Calculated properties

trigonal calcium magnesium nitride [P-3m1, trigonal] / HSE / calculated direct gap Eg^dir: 3.28 eV [measured: band gap = 3.2 eV (trigonal P-3m1, powder, 300 K, diffuse reflectance)]
monoclinic TiTl2O3 [P21/m, monoclinic], (310) facet / r²SCAN / surface formation energy: 0.24 J/m2
monoclinic VTi2GaO8 [Pc, monoclinic] / HSE / calculated direct gap Eg^dir: 3.35 eV / calculated band gap with SOC: 3.28 eV
triclinic W7USr16O40 [P1, triclinic] / r2SCANh / ΔEf: -2.99 eV/atom
orthorhombic ordered LiY7Sn0.5Si7.5 [Pmm2, orthorhombic], spin-unpolarized / r²SCAN / volume per atom: 21.7 Å3/atom
orthorhombic Cu2NiCeLa [Cmcm, orthorhombic] / GGA-PBEsol / D_calc: 7.83 g/cc / energy above the convex hull of competing phases: 107 meV/atom / N(EF): 1.29 per eV per atom
SrZn12 [Fm-3c], (100) surface / r²SCAN / work function φ: 3.18 eV
orthorhombic Bi2Se2S [Pnma, orthorhombic] / r2SCAN+rVV10 / energy barrier for interlayer sliding: 5.39 meV Å⁻² / sliding energy barrier (higher value if there are two interlayer gaps): 5.39 meV Å⁻²
triclinic Au7GeTcSb7F48 [P1, triclinic] / r2SCAN+rVV10 / ΔEf: -2.01 eV/atom
orthorhombic InPb2Te2I [Cmcm, orthorhombic] / QSGW with the vertex / fundamental gap from vertex-corrected quasiparticle self-consistent GW: 0.80 eV / smallest direct gap in vertex-corrected quasiparticle self-consistent GW: 0.90 eV
monoclinic Os2Mn [P2/m, monoclinic], (001) facet / r²SCAN / work function φ: 5.31 eV
IrTaO4 [P-421m] / r²SCAN / volume per atom: 11.3 Å3/atom
monoclinic Sc8BaAs2Se8 [P2/m, monoclinic] / r²SCAN / volume per atom: 23.5 Å3/atom
La6Nd4Ir23 [C2/m], slab: large / RPBE (remark: −1.57 eV on another face) / O adsorption energy (RPBE): -0.77 eV
orthorhombic Zn2Au4Y3 [Amm2, orthorhombic] / r²SCAN / volume per atom: 20.8 Å3/atom
orthorhombic HgCuCsSiS4 [I212121, orthorhombic] / HSEsol / ΔEf: -0.75 eV/atom
In2WO4 [C2] / HSE / calculated direct gap Eg^dir: 2.90 eV
monoclinic BiYO4 [C2/c, monoclinic] / r2SCAN+rVV10 / volume per atom: 13.1 Å3/atom
orthorhombic NiCo2Ge3 [P212121, orthorhombic] / r²SCAN / volume per atom: 12.2 Å3/atom
hexagonal Zn8Au24Th4Ba11Rb [P6/mmm, hexagonal] / r²SCAN / volume per atom: 27.0 Å3/atom
Y2CClF [P3m1] / r2SCAN+rVV10 / compression modulus: 77 GPa
orthorhombic TaK3O4 [Pnma, orthorhombic] / r²SCAN / ΔEf: -2.44 eV/atom
Ti3P-type Ta3Si, (110) facet / r²SCAN / r²SCAN adsorption energy of H: -1.02 eV / r²SCAN adsorption energy of S: -2.66 eV / r2SCAN adsorption energy of H relative to that of S: 1.63 eV
hexagonal AuPtSr2C8 [P-6m2, hexagonal] / r²SCAN / ΔEf: -0.27 eV/atom